Computed values

Pb3In2O5F2 in I4/mmm, no. 139 | r2SCAN | average electron effective mass 0.50 m_e
Hf5CN4 in R-3m | SevenNet-l3i5 (machine-learned potential) | wavenumber of the lowest-lying optical phonon at the Brillouin zone centre (negative if imaginary) 66.01 1/cm
InGa3Te2Se2 in P3m1, -0.8% biaxial strain in the (0001) plane | HSE06@PBE | calculated band gap 1.05 eV
B3 zinc oxide | r2SCAN (remark: without LO-TO splitting) | highest phonon wavenumber at q = 0 (without LO–TO splitting) 399 1/cm; vs observed: ZnO (P63mc): highest zone-centre phonon = 552 cm⁻¹ (the silent B1 mode, at 10 K, by inelastic neutron scattering, on a single crystal)
KCO2 in C2/m, no. 12 | GLLB-SC (remark: doubtful) | m_h* (harmonic average over directions) 6.346 m_e
MnPtAs (manganese platinum arsenide) in P-62m, no. 189, spins ferromagnetic | PBE | net magnetic moment μ 1.27 μ_B/atom
Ga2S2Se in P-3m1, no. 164 | LDA | average DOS within approximately ±0.2 eV of the Fermi level 0.458 states/eV per atom
ZrSn3S4Se4 in P3m1, no. 156, +1.2% biaxial strain in the (0001) plane | PBE+D3(BJ) (remark: doubtful: the gap is so narrow that the bands may be inverted) | m_h* (harmonic average over directions) 0.271 m_e